DFT results

α-GeSe in Pnma by PBE+rVV10L -> calculated min. direct gap 0.871 eV [lab value: smallest direct gap = 1.15 eV (single crystal, room-temperature absorption)]
Cu₂CdTiS₄ in I4̄2m, No. 121 by GGA-PBEsol -> calculated min. direct gap 0.814 eV